Simulation summary

When the gas-phase dissociative ionization e⁻ + WF3Cl → WF3⁺ + Cl + 2 e⁻ is calculated with CCSD(T)//ωB97X-D3(BJ) (remark: not checked against measurements; a ground state's spin is unsure), the thermochemical threshold energy at 0 K is 12.33 eV. When the reaction PCl3(g) → PCl2* + Cl* (dissociative adsorption) at the two atoms of one dimer (bare Si and bare Si) on otherwise Cl-passivated Si(001)-(2 × 1) surface (lateral cell size 2.36 nm²) is calculated with r2SCAN+rVV10, the change in the cell's outward dipole (at the transition state, from the surface before the step) is 0.21 e Å, the Hirshfeld charge of the reacting P atom (at the transition state) is 0.27 e, the Hirshfeld charge of the reacting Cl atom (at the transition state) is 0.02 e and the change in the cell's outward dipole (with the products adsorbed, from the surface before the step) is -0.04 e Å. We ran PBEsol on Bi5 cluster adsorbed on the clean (-111) surface of monoclinic HfO<sub>2</sub> (without surface reaction) (remark: the same calculation in r2SCAN+rVV10 missed its lab check) and found that its energy of the heaped or upright form less the flat-lying form is -0.65 eV. When water-induced Ge–H bond scission in the GeH(GeH<sub>3</sub>)<sub>2</sub>–H cluster model of Ge in aqueous media (no further explicit waters, etchant at 1 mol/L, direct path with no adduct) is calculated with r2SCAN-D4/SMD//B3LYP-D4 (remark: this method missed its lab check; the change with temperature is unreliable; ωB97M-V's barriers for Ge and SiGe are far above those from measured etch rates), the log10 of the Eyring rate per bond in s⁻¹ (80 °C, in pure water) is -17.6 and the log10 of the Eyring rate per bond in s⁻¹ (160 °C, in pure water) is -12.8. We ran ωB97X-D3(BJ) on an intermediate in the addition MoO<sub>2</sub>Cl<sub>2</sub>(g) + HCHO(g) → Mo(HCOO)(OH)Cl<sub>2</sub>(g) (singlet, whose only reacting bonds are the old H-C and the new C-O) and found that its entropy at 298 K and 1 bar relative to the separated reactants is -168.2 J/(mol K), its Mo-O distance (additional bond between the two reactants) is 1.95 Å, its Mo-O Mayer bond order (additional bond between the two reactants) is 0.92 and its total Hirshfeld charge on the first reactant's atoms is 0.09 e. We ran PBEsol on randomly placed Ta vacancies in Ta2Si in I4/mcm (6.2 per 100 lattice sites, or 9% of the Ta sites) and found that its density of states at the Fermi level is 0.59 states/(eV atom). When interstitial H in amorphous In-Ga-Zn oxide (In:Ga:Zn = 5:1:6) (162-atom sample no. 6, Fermi level at the conduction band minimum, against ½H2) is calculated with DD-PBE0 (remark: a learned potential made the glass; the activation energy is too high, to judge by measurements), the lowest formation energy plus long-range migration barrier (charge +1) is 0.50 eV. We ran r2SCAN on the O-site F dopant in low-density a-InGaZnO<sub>4</sub> (4.75 g/cc) (O site originally coordinated by Ga (1.86 Å) and three Zn (1.96, 2.00, 2.07 Å), E<sub>F</sub> at the CBM, referenced to ½F<sub>2</sub> and ½O<sub>2</sub>) (remark: a learned potential made the glass; not checked against measurements; one site in one model) and found that its formation energy (charge +1) is -0.43 eV. We ran RPBE on BH<sub>3</sub>/C54-TiSi<sub>2</sub>(001), clean surface (0.64 intact molecules per nm²) (remark: the thin slab distorts; the surface is metastable, as it has a lower form; a bond of the surface opens) and found that its shortest bond from adsorbate B to surface Si is 2.03 Å. When gaseous CHCl2I (name: dichloroiodomethane) is calculated with ωB97M-V//ωB97X-D3(BJ), the C 2p share of the extra electron's orbital in the fragmented anion is 68 %, the Cl 3p share of the extra electron's orbital in the fragmented anion is 24 %, the share of the extra electron's orbital in the fragmented anion that lies outside the free atoms' occupied shells is 6 % and the root-mean-square radius of the extra electron's orbital in the fragmented anion is 1.4 Å. When a C atom (in C12H15HfO; bonded to 3 H and C; one of 2 alike) of the adsorbed product of the step O-Hf(MeCp)2(OMe)* + H2O → O-Hf(MeCp)2(OH)* + MeOH (earlier: Hf(MeCp)2Me(OMe) binds at O-H and loses Me as CH4) on α-cristobalite SiO<sub>2</sub>(101) surface with 4.9 single silanol groups per nm² (surface concentration Γ = 0.61 nm⁻²) is calculated with r2SCAN+rVV10 (remark: the product may have lower forms), the bond length C-H is 1.09 Å, the bond length C-C is 1.49 Å and the height above the adsorbate-free surface's top heavy atom is 2.6 Å. We ran ωB97M-V/SMD//B3LYP-D4 with no outer waters on the aqueous conversion of [Al(HCO3)(OH)(H2O)4]⁺ (octahedral, singlet, ligand bound by 1 O, protonated at O) to [Al(CO3)(H2O)4]⁺ (octahedral, singlet, ligand bound by 2 O) (balanced by liquid water; ligand, in any protonation state: carbonate) (remark: not checked against measurements) and found that its standard Gibbs energy change at 25 °C is 12.4 kJ/mol. When Mn on B's site in h-BN in P63/mmc is calculated with r2SCAN+rVV10 with HSE06 band edges (remark: less sure for a partly filled d or f shell; a charge may not be stable; the host's gap may be too narrow; this method missed its lab check), the transition level above valence band (-1/-2) is 5.38 eV and the transition level below conduction band (-1/-2) is 0.14 eV. When a Cl atom (bonded to F) of gaseous chlorine monofluoride (ClF) (isolated molecule) is calculated with r2SCAN ΔSCF on r2SCAN+rVV10 geometries, the core-level Cl 2p3/2 binding energy (from the vacuum level, calibrated to one measured line) is 209.36 eV, the core-level Cl 2p3/2 binding-energy shift (relative to Cl bonded to H in gaseous HCl) is 1.97 eV, the initial-state part of the Cl 2p3/2 shift (relative to Cl bonded to H in gaseous HCl) is 1.91 eV and the final-state (screening) part of the Cl 2p3/2 shift (relative to Cl bonded to H in gaseous HCl) is 0.06 eV. When the reaction O-H* + GaEt3 → O-GaEt2* + C2H6 (first ligand exchange) on hydroxylated β-Ga2O3(010), with 5.8 terminal OH and 5.8 bridging OH per nm² (1.37 nm² cell) is calculated with HSE06-D3(BJ)//r2SCAN+rVV10 (remark: not checked against measurements), the adsorption energy before reaction (negative if bound) is -1.26 eV, the reaction energy (from the separated reactants to the separated products) is -1.74 eV, the reaction energy (from the separated reactants to the separated products, at the best site found) is -2.20 eV, the reaction energy (from the separated reactants to the adsorbed products, before desorption) is -2.00 eV and the desorption energy of the gaseous product is 0.26 eV. We ran r2SCAN on Mn at the fcc Ir Σ7 (321)[-111] symmetric tilt GB (Ir-site substitution, d = 0.5 Å from the GB plane, GB area per solute 0.83 nm²) (remark: this method missed its lab check) and found that its segregation energy from a substitutional site in bulk Ir (negative if bound) is 0.25 eV. When orthorhombic ScNiAl<sub>2</sub> in Cmcm (r²SCAN geometry, a < c < b setting) is calculated with PBEsol, the ballistic conductance per area (across the (001) plane) is 0.351 ×10¹⁵ S/m², the ballistic conductance per area (across the (100) plane) is 0.553 ×10¹⁵ S/m², the ballistic conductance per area (across the (010) plane) is 0.418 ×10¹⁵ S/m², the ballistic conductance per area (across the (110) plane) is 0.558 ×10¹⁵ S/m², the ballistic conductance per area (across the (101) plane) is 0.508 ×10¹⁵ S/m² and the ballistic conductance per area (across the (011) plane) is 0.406 ×10¹⁵ S/m². When wurtzite AlN with Gd on 33.3% of the cation sites ((0001) film at -1% biaxial strain, one quasi-random Al32Gd16N48 cell, lowest unconstrained path found for polarization reversal in 48 formula units) is calculated with r2SCAN+rVV10 (remark: not checked against measurements), the switching barrier is 23.7 meV per formula unit. When CH<sub>3</sub>OH* dissociation into CH<sub>3</sub>* and OH* on Br-precovered Mo(110) (6.2 Br/nm²) (lateral cell area: 1.12 nm²) is calculated with r2SCAN+rVV10//rev-vdW-DF2 (remark: not checked against measurements), the reaction energy (each species adsorbed separately) is -1.52 eV. When the gas-phase reaction [Ca(NEt2)2]2 → 2 Ca(NEt2)2 is calculated with r2SCAN-D4//PBE0-D3(BJ) (remark: not checked against measurements), the dissociation enthalpy at 298 K is 223.8 kJ/mol. When the gas-phase dissociative ionization e⁻ + NiCl2(NCMe) → NiCl2⁺ + MeCN + 2 e⁻ (NCMe: acetonitrile) is calculated with B2GP-PLYP-D3(BJ)//ωB97X-D3(BJ) (remark: not checked against measurements; a ground state's spin is unsure), the thermochemical threshold energy at 0 K is 12.43 eV. We ran BEEF-vdW on rescaled rev-vdW-DF2 geometries on Cl substituting for one Al atom at a depth of 4.2 Å in Al/Ni-terminated NiAl(110) (remark: the same calculation in rev-vdW-DF2 missed its lab check on pure metals) and found that its substitution energy (Cl taken from gaseous HCl minus ½ H2, Al returned to solid Al) is 4.56 eV. We ran HSE06 on H at an interstitial site neighboring interstitial N in w-aluminium nitride (charge +1, spin 1/2, about C1 symmetry, nucleus: H with 1 N at 1.03 Å, part of the defect, 1.92 Å from the atom with the most spin) and found that its isotropic ¹H hyperfine coupling a is -15.1 MHz, its axial ¹H hyperfine coupling b (A∥ = a + 2b) is 8.86 MHz, its net spin on the atom (in its Voronoi cell) is 0.012 electrons, its net s spin on the atom (in its PAW sphere) is -0.004 electrons and its net p spin on the atom (in its PAW sphere) is 0.002 electrons. When cubic InHfCu<sub>2</sub> in Fm-3m is calculated with RPBE, the lattice constant a is 6.4775 Å. When it is measured, a = 6.351 Å (single crystal, single-crystal X-ray diffraction). We ran r2SCAN+rVV10 on the reaction 1/2 O2(g) → O(surface) on O adsorbed on clean Cu(110), coverage 5.6 nm⁻² (A = 0.72 nm² per surface cell) (remark: this method missed its lab check; a rebuilt layer, which a real surface needn't reach) and found that its mean reaction energy (from zero up to this coverage) is -2.20 eV and its mean reaction energy (from 2.8 per nm² up to this coverage) is -2.36 eV. When the gas-phase dissociative ionization e⁻ + Rh(Me-amd)(C2H4)2 → Rh(Me-amd)(C2H4) + C2H4⁺ + 2 e⁻ (Me-amd: N,N'-dimethylacetamidinato) is calculated with B2GP-PLYP-D3(BJ)//ωB97X-D3(BJ) (remark: not checked against measurements), the thermochemical threshold energy at 0 K is 12.06 eV. When the reaction Hf(SCH3)* + 3 F* → Hf vacancy + HfF3(SCH3)(g) at a top Hf atom (originally bonded to 6 F) on HfF<sub>4</sub> (100) (A = 1.52 nm² per surface cell) is calculated with r2SCAN+rVV10 (remark: not checked against measurements), the desorption energy of the etch product is 3.99 eV. We ran r2SCAN+rVV10 with PBEsol's Born charges and ε∞ on Al-substituted rutile TiO<sub>2</sub> (16-f.u. supercell, 2 Al_Ti, 1 oxygen vacancy) (lowest arrangement found, (110) film strained 50% of the way to the lattice of SnO2, space group Cm, the ideal rutile cell's axes a ≤ b, single domain at 0 K and fixed strain) (remark: this method missed its lab check; the rutile cell can't hold a distortion that may lower it; for one orientation of the dopants; the cell is polar, so this may be a frozen ferroelectric's response; undoped rutile TiO2 comes out much too soft) and found that its permittivity between fields of ±1 MV/cm (normal to the film) is 44.0, its polarization induced by 1 MV/cm (normal to the film, in the stiffer sense) is 3.76 μC/cm² and its energy density stored at 1 MV/cm (normal to the film, in the stiffer sense) is 1.87 J/cm³. We ran r2SCAN on r2SCAN+rVV10 geometries on a surface Al atom (bonded to 5 O, and to N of the adsorbate; 1.9 Å below the adsorbate-free surface's top heavy atom) beside intact adsorbed imidazole on amorphous Al2O3 with 7.2 OH per nm² (coverage 0.90 per nm²) (remark: one small patch, and a learned potential made the glass; the surface is metastable, as it has a lower form) and found that its Bader charge of Al (ground state) is 2.52 e and its Bader charge of Al (with the core hole, counting its charge) is 2.95 e. When solid Ga(C3H9OP)Cl3 (C3H9OP has SMILES CP(C)(C)=O) (molecular crystal, space group Cc, 2 formula units per primitive cell) is calculated with PBE0-D4//rev-vdW-DF2 (remark: the same calculation in rev-vdW-DF2 missed its lab check on differences between like compounds; melting and decomposition are ignored; this method overstates metal-organics' vapor pressures, on average over tenfold), the log10 of the vapor pressure in Pa (25 °C) is -6.0, the log10 of the vapor pressure in Pa (125 °C) is -0.6, the log10 of the vapor pressure in Pa (175 °C) is 1.2, the log10 of the vapor pressure in Pa (225 °C) is 2.6 and the sublimation temperature at a vapor pressure of 1 Torr is 479 K. We ran r2SCAN on interstitial N at the coincidence interface of B20 CoSi(001) with Ti(0001) (interfacial solute density of one atom per 1.15 nm², 6:15 surface cells in coincidence at 0°, titanium layer strained by 3.4% and -0.5%) (remark: this method missed its lab check; an idealized interface, with no sites tried inside the Ti; the partner has distorted; the host has moments that may be an artifact; the interface was relaxed in a higher electronic state; the conductor would break within itself first) and found that its Rice-Wang change in the work of separation per solute atom (negative if embrittling) (solute on the Ti fracture surface) is -0.67 eV and its change in the work of separation per area (solute on the Ti fracture surface) is -0.09 J/m². We ran DD-PBE0 on r2SCAN+rVV10 geometries on (La, Li) co-doped rutile TiO<sub>2</sub> (2 Ti-site La and 2 interstitial Li in 8 f.u.) (lowest arrangement found, stress-free, space group Ima2) (remark: not checked against measurements) and found that its computed band gap is 4.51 eV.